First-principles data

bismuth antimonide Bi3Sb in Pm, uniaxial [001] strain of +2.25% by PBE+D3 → theoretical band gap 0.0 eV
TiPI in P3m1, constrained to the ZrPI lattice by DFT-HSE06 → theoretical band gap 1.6 eV
In3AlN2P2 in P3m1, constrained to the Ga3AlN2P2 lattice by DFT-PBE → theoretical band gap 0.0 eV
gallium nitride GaN in P63/mmc, under 3 GPa pressure by HSE06@PBE → theoretical band gap 2.3 eV [experiment: GaN (phase not stated) at ambient pressure: band gap = 3.4 eV (direct, approximate)]
Cu2TeSe in P-6m2, ε_biax = -3% in the (0001) plane, all other strains zero by MS2 → theoretical band gap 0.0 eV
yttrium indium oxide YInO3 in R32 by DFT-PBEsol → theoretical band gap 2.6 eV [experiment: YInO3 (P63cm): band gap = 3.8 eV (powder, diffuse reflectance edge)]
barium molybdenum sulfide BaMoS3 in P63/mmc, -0.8% (11-20) biaxial strain by DFT-PBEsol → theoretical band gap 0.0 eV
InAlSb2 in P-4m2, +1% biaxial strain in the (110) plane by revTPSS → theoretical band gap 0.6 eV